{"formula": "InAl2As3", "sg": "#36", "case": "+1.5% uniaxial strain along [001]", "xc": "optB88-vdW", "calculated smallest direct gap [eV]": 0.982}
{"formula": "Sn3Te4", "sg": "#166", "case": "-0.75% biaxial strain in the (0001) plane", "xc": "r²SCAN+rVV10", "volume [Å³ per atom]": 33}
{"formula": "Ni2SiO4", "sg": "Fd-3m", "case": "at 20 GPa", "xc": "r2SCAN meta-GGA", "mean electron effective mass [electron masses]": 1.43}
{"formula": "tetragonal GaAgS2", "case": "+2% uniaxial strain along [100]", "xc": "r2SCAN meta-GGA", "volume [Å³ per atom]": 22, "experiment": "unstrained GaAgS2 (I-42d): volume 21.30 Å³/atom (diffraction)"}